{"compound": "double perovskite Ba₂MgWO₆", "space_group": "Fm3̄m", "method": "rVV10", "cell volume per atom [Å3/atom]": 13.7, "experiment": "volume = 13.32 Å³/atom (diffraction)"}
{"compound": "Ag1 Al1 Te2", "space_group": "I4̄2d", "system": "on the r2SCAN+rVV10 structure", "method": "PBE0", "calculated Eg [eV]": 2.74, "experiment": "band gap = 2.27 eV (chalcopyrite, 300 K)"}